DFT results

HfTa2ZrSi4 in Pmm2, +1% biaxial strain in the (001) plane / PET-OMat-S (machine-learned potential) / volume 17.1 Å³/atom
WSi2 in P6/mmm / LDA / volume 13.5 Å³/atom [measured: WSi2 (I4/mmm): volume = 13.48 Å³/atom (diffraction)]